Calculated properties

[WC] Rb3N in Pm-3m: cell volume per atom = 48.5 A^3/atom
[PET-OMAD-S (machine-learned potential)] Cs2GeClBr3 in Immm: cell volume per atom = 36.0 A^3/atom
[SevenNet-0 (machine-learned potential)] MgAl2TiO6 in P-3m1: cell volume per atom = 11.5 A^3/atom
[Stillinger-Weber (force field)] Zn3S2Se in P6_3mc, at 2 GPa: cell volume per atom = 20.4 A^3/atom
[PET-OMat-S (machine-learned potential)] HfZr3NbN5 in Imm2: cell volume per atom = 11.8 A^3/atom
[DFT-PBEsol] Ti2Nb2C3 in C2/m: cell volume per atom = 11.8 A^3/atom
[DFT-r2SCAN] GeSn6C in Amm2: cell volume per atom = 28.3 A^3/atom
[DFT-HSE06] HfSn3S7Se in R3m, -0.8% biaxial strain in the (0001) plane: cell volume per atom = 23.6 A^3/atom
[DFT-PBEsol] Fe6PdPt3Ni4 in P1: cell volume per atom = 12.3 A^3/atom
[DFT-r2SCAN] UCu4Al8 in I4/mmm (remark: doubtful: the cell isn't fully relaxed): cell volume per atom = 15.0 A^3/atom
[DFT-PBEsol] BaIrGa2 in R-3m: cell volume per atom = 23.2 A^3/atom
[GFN1-xTB (tight binding)] V3WC4 in P4/mmm: cell volume per atom = 8.9 A^3/atom
[HISS+SOC] NaNbO2 in P-6m2: cell volume per atom = 10.9 A^3/atom [expt.: NaNbO2 (P63/mmc): volume = 11.01 Å³/atom (diffraction)]
[DFT-r2SCAN] Ga2Se2Te in I41md: cell volume per atom = 29.1 A^3/atom [expt.: volume = 28.26 Å³/atom (diffraction)]
[PET-OMAD-S (machine-learned potential)] Mg3Sn2S3Te2 in R3m: cell volume per atom = 23.0 A^3/atom
[DFT-r2SCAN] BaPbTi2O6 in Amm2, +1.6% uniaxial strain along [010]: cell volume per atom = 12.9 A^3/atom